We ran DFT-PBEsol on tungsten nickel phosphide (WNiP) in P-62m and found that its formation energy is -0.46 eV per atom. We ran DFT-PBEsol on hafnium titanium zinc boride (Hf2Ti3ZnB8) in R-3m and found that its formation energy is -0.94 eV per atom. When scandium magnesium nitride (Sc6Mg2N) in Fm-3m is calculated with DFT (r2SCAN), the formation energy is -0.48 eV per atom. When Nb2SiS in Pmm2 is calculated with DFT (r2SCAN), the formation energy is -0.78 eV per atom. We ran DFT (r2SCAN) on Zr2Ta2GeB6 in P-6m2 and found that its formation energy is -0.83 eV per atom. We ran DFT (r2SCAN) on the Zr-Nb-Ga-Al compound ZrNbGa2Al4 in P4mm and found that its formation energy is -0.45 eV per atom. When Al2Si3C4O in P21 is calculated with r²SCAN+rVV10, the formation energy is -0.71 eV per atom. When Ti3CN in R3m is calculated with r²SCAN+rVV10, the formation energy is -1.31 eV per atom. We ran DFT (r2SCAN) on Ta8CoSi3 in Cmme and found that its formation energy is -0.50 eV per atom. When indium gallium zirconium telluride (InGaZr2Te2) in P-4m2 is calculated with DFT (r2SCAN), the formation energy is -0.73 eV per atom. When V2SiO4 in Cmmm is calculated with DFT (r2SCAN), the formation energy is -2.50 eV per atom. Experiment gives W2O5 (phase not stated) a formation enthalpy of -337.9 kcal/mol (298 K). We ran DFT (r2SCAN) on tungsten oxide (W2O5) in C2/c and found that its formation energy is -2.18 eV per atom. We ran DFT (r2SCAN) on CuBeAlSi2S7 in P31 and found that its formation energy is -0.83 eV per atom. We ran DFT (r2SCAN) on the Hf-Hg-Sn compound Hf9HgSn2 in P42/mmc and found that its formation energy is -0.19 eV per atom. As measured, InTe (I4/mcm) has a formation enthalpy of -71.2 kJ/mol, or -0.369 eV/atom (298.15 K, direct synthesis in a calorimetric bomb). When NaCl-type InTe is calculated with r²SCAN+rVV10, the formation energy is -0.39 eV per atom. We ran DFT (r2SCAN) on zirconium tantalum boride (ZrTa2B6) in P6/mmm and found that its formation energy is -0.82 eV per atom. When CrBe2 in P63/mmc is calculated with DFT-PBEsol, the formation energy is -0.21 eV per atom. When the Hf-Zr-Ta-Os compound Hf3Zr3TaOs2 in I4mm is calculated with DFT (r2SCAN), the formation energy is -0.27 eV per atom. We ran DFT (r2SCAN) on PbGe7O16 in Cmmm and found that its formation energy is -1.67 eV per atom. When Hf8CoSi3 in P422 is calculated with DFT (r2SCAN), the formation energy is -0.60 eV per atom. In experiments on BN (F-43m), the formation enthalpy is -266.9 kJ/mol (powder, 298.15 K, fluorine bomb calorimetry). We ran HSE06+D3 on c-BN and found that its formation energy is -1.38 eV per atom. We ran DFT (r2SCAN) on thallium strontium yttrium oxide (Tl3Sr2YO8) in P21/m and found that its formation energy is -2.02 eV per atom. When Ti7BeB8C2 in P-3m1 is calculated with DFT (r2SCAN), the formation energy is -0.96 eV per atom. We ran DFT (r2SCAN) on calcium hafnium zirconium oxide (Ca2HfZrO6) in P42/n and found that its formation energy is -3.59 eV per atom.